r2SCAN+rVV10 run on SbSBr in C2/m finished: V/N = 27.1 A^3/atom; vs lab value: SbSBr (Pnma): volume = 26.18 Å³/atom (diffraction)
HSE06 run on Pb3STeSe in Cmcm finished: V/N = 30.3 A^3/atom